Compound; Symmetry; System; experiment; Functional; Remark; Result
Pd2AgSn2; P3m1; -; -; PET-OMat-S (machine-learned potential); -; incompressibility 96 GPa
O1-NiO2; P-3m1; sheet, 1 layer; -; HSEsol; -; E_vac − E_VBM 9.8 eV
InGa2AlSbAs3; Cm; -; -; HSEsol; -; theoretical E_gap 0.8 eV
Hf3Ge3N4O6; Amm2; -; -; r2SCAN+rVV10; -; conduction-band effective mass 0.34 m_e
luzonite-type InGa3P4; -; substitutional Si impurity at the P site (Si_P), doped with 12.5% silicon; -; DFT-PBE; -; "theoretical largest spacing between adjacent energy levels near the Fermi level 0.424 eV; theoretical energy gap between occupied and unoccupied states 0.000 eV"
CaAg2P2(100) surface; I4/mmm; d_slab = 8.4 Å; -; DFT (LDA); doubtful: it includes the strain energy of another functional's geometry; surface formation energy 0.9 J m⁻²
InAl2As3; P3m1; Si substituting for Al (site 2 of 2), 1 in 8; -; DFT-PBEsol; doubtful; "M_tot per cell 0.443 μ_B; highest spin moment of any atom 0.062 μ_B"
Mg3S2Se; P3m1; substitutional Te impurity at the S site (Te_S) (site 2 of 2), sublattice concentration 1/8; -; DFT-PBE; -; "theoretical largest spacing between adjacent energy levels near the Fermi level 2.582 eV; theoretical energy gap between occupied and unoccupied states 2.582 eV"
reidite (ZrSiO4); I41/a; (001) surface, 10.6 Å film; -; DFT-PBE; -; electron affinity 3.4 eV
ZrSi2; Cmcm; (001) surface, 5.5 Å film; -; DFT-PBE; -; "⟨dNN⟩ 2.543 angstrom; slab thickness between the outermost nuclei 3.857 angstrom; min. internuclear distance 2.372 angstrom"
Si; R-3m; substitutional P (P_Si), 1-in-32 doping, with -2.4% equibiaxial strain parallel to (111); -; PW91; doubtful: it includes the strain energy of another functional's geometry; ΔE_sub 0.0 eV
Hf2S2SeTe; Pm; two-dimensional crystal, 1L; -; PET-OMat-S (machine-learned potential); doubtful: it includes the strain energy of another functional's geometry; ΔHf -1.3 eV per atom
Mo2SSeTe2; P3m1; substitutional Sb impurity at the Mo site (Sb_Mo) (next to 6 Te), sublattice concentration 1/8; -; r2SCAN+rVV10; -; ΔE_sub 3.4 eV
Ag2PbGeS4; Aem2; -; Ag2PbGeS4 (orthorhombic, Ama2): band gap = 1.68 eV; RPBE; -; theoretical E_gap 0.0 eV
rutile-type IrO2(100) surface; -; d_slab = 4.5 Å; -; DFT-PBE; -; "⟨dNN⟩ 1.958 angstrom; slab thickness between the outermost nuclei 4.096 angstrom; min. internuclear distance 1.956 angstrom"
Cd4As2S(11-20) surface; P3m1; d_slab = 8.9 Å; -; PET-OMat-S (machine-learned potential); -; surface formation energy 0.2 J m⁻²
MgPb3I8; P2/m; two-dimensional crystal, 1L; -; PBE0@PBE; -; theoretical minimum direct band gap 4.145 eV
fcc Ag; -; substitutional Li (Li_Ag), doped with 3.7% lithium; -; DFT-PBE; doubtful; DOS near EF (about ±0.4 eV) 0.294 states/eV per atom
Lu2Sc3N5; Immm; -; -; PET-OMAD-S+D3(BJ) (machine-learned potential); -; mean atomic volume 11 Å^3/atom
ZrTiN2; Pmmn; (010) surface, 8.8 Å film; -; DFT-PBE; doubtful: it includes the strain energy of another functional's geometry; surface formation energy 1.3 J m⁻²
wurtzite ZnO(10-10) surface; P63mc; d_slab = 11.2 Å; bulk ZnO (P63mc): band gap = 3.4 eV; PBE+D4; -; theoretical minimum direct band gap 0.958 eV
CaCdSn; P31m; neutral Cd vacancy (V_Cd), 27 atoms per supercell; -; DFT-PBE; doubtful; DOS near EF (about ±0.4 eV) 0.249 states/eV per atom
Nb2CN(100) surface; Imm2; d_slab = 8.9 Å; -; SevenNet-0 (machine-learned potential); -; surface formation energy 1.9 J m⁻²
Ti4AlGeC2; P-6m2; neutral Al-on-Ge antisite, under -1.2% of biaxial strain in the (0001) plane (on the ordered crystal's own axes), 32-atom cell, from the pure elements; -; SevenNet-0 (machine-learned potential); -; defect formation energy 0.3 eV
sudburyite (PdSb); -; (11-20) surface, d_slab = 4.1 Å; -; DFT (LDA); -; surface formation energy 0.8 J m⁻²
TaW2N3(11-20) surface; P-6m2; d_slab = 8.7 Å; -; r2SCAN+SOC; doubtful: it includes the strain energy of another functional's geometry; surface formation energy 2.1 J m⁻²
Zn4TeSe3; P-43m; neutral Zn vacancy, 32-atom cell; -; DFT-PBE; doubtful: the moment doesn't fit the electron count, so bands are partly filled on this k-mesh; "M_tot per cell 0.886 μ_B; highest spin moment of any atom 0.184 μ_B"
PbSn2SSe2(10-10) surface; P-3m1; d_slab = 7.3 Å; -; DFT-HSE06; -; E_vac − E_VBM 5.2 eV
Mg2CdZnO4; Pm; substitutional Li impurity at the Zn site (Li_Zn), -1% biaxial strain in the (001) plane (indexed on the ordered cell), 1 in 4; -; DFT-PBE; doubtful: the moment doesn't fit the electron count, so bands are partly filled on this k-mesh; "M_tot per cell 0.803 μ_B; highest spin moment of any atom 0.169 μ_B"
2H beta-GaSe; -; substitutional Br impurity at the Se site (Br_Se), 1-in-16 doping, with +2.4% equibiaxial strain parallel to (0001); -; r2SCAN+D3(BJ); doubtful: it includes the strain energy of another functional's geometry; ΔE_sub 1.0 eV
marcasite FeS2; Pnnm; neutral S-on-Fe antisite, 24-atom cell, S-rich; -; MACE-MPA-0+D3(BJ) (machine-learned potential); -; defect formation energy 2.2 eV
Li2AgAl; F-43m; neutral Al-on-Li antisite (next to 4 Al and 4 Li), 32-atom cell, from the pure elements; -; MACE-MPA-0 (machine-learned potential); -; defect formation energy 0.2 eV